DFT results

[B3LYP] Zn2Te3O8 (space group C2/c) (remark: it relaxed far from the starting structure): static dielectric constant ε0 = 12.5 [experimental value: static permittivity 16.2 (ceramic, at 4.9 GHz)]
[r2SCAN meta-GGA] SmAlO3 (space group Pnma): static dielectric constant ε0 = 19.2 [experimental value: static permittivity 19]
[DFT (PBE)] 1:2 ordered perovskite barium magnesium niobium oxide: static dielectric constant ε0 = 54.5 [experimental value: static permittivity 32 (microwave measurement)]
[DFT (PBEsol)] MgAl2O4 spinel (space group Fd-3m): static dielectric constant ε0 = 8.3 [experimental value: static permittivity 7.9 (polycrystal, 96.6% dense, 295 K, Hakki-Coleman microwave resonator)]
[PBE0] ZnTa2O6 (space group P42/mnm): static dielectric constant ε0 = 38.7 [experimental value: ZnTa2O6 (Pbcn): static permittivity 38 (ceramic, at microwave frequency)]
[PBE+U] siderite (FeCO3) (space group R-3c): static dielectric constant ε0 = 8.8 [experimental value: static permittivity 7 (siderite, mineral, radio to microwave frequency)]
[DFT-LDA] orthorhombic perchlorate of potash: static dielectric constant ε0 = 6.0 [experimental value: static permittivity 5.9 (298 K, at 2 MHz)]
[r2SCAN+D4] triclinic silver molybdenum oxide (Ag₆Mo₁₀O₃₃) (space group P1̄, No. 2): static dielectric constant ε0 = 17.5 [experimental value: static permittivity 14 (ceramic, microwave, sintered at 500 C)]
[r2SCAN+D3] tetragonal spinel lithium zinc niobate: static dielectric constant ε0 = 15.8 [experimental value: static permittivity 14.6 (powder, microwave resonance at 8.7 GHz)]
[r2SCAN+rVV10] beta-GaS (space group P63/mmc): static dielectric constant ε0 = 8.0 [experimental value: static permittivity 8.63 (average over crystal directions)]
[B3LYP] rocksalt cobaltous oxide: static dielectric constant ε0 = 15.8 [experimental value: static permittivity 12.9 (single crystal, 298 K, dielectric measurement)]
[HSEsol] orthorhombic barium erbium zinc oxide (BaEr₂ZnO₅) (space group Pnma, No. 62): static dielectric constant ε0 = 17.7 [experimental value: static permittivity 16.3 (ceramic, at 9.9 GHz)]
[PBE0] euclase (BeAlSiO₄(OH)): static dielectric constant ε0 = 6.5 [experimental value: static permittivity 6.64 (a mean over directions, by parallel-plate capacitance, on a single crystal)]
[DFT-LDA] hexagonal Cs₂W₃O₉(TeO₃) (space group P6₃, No. 173): static dielectric constant ε0 = 25.0
[PBE+D3] LiF (space group Fm-3m): static dielectric constant ε0 = 9.1 [experimental value: static permittivity 8.9]
[B3LYP] tetragonal potassium metaperiodate (space group I4₁/a, No. 88): static dielectric constant ε0 = 5.9 [experimental value: static permittivity 5.09 (scheelite structure, polycrystal, 298 K)]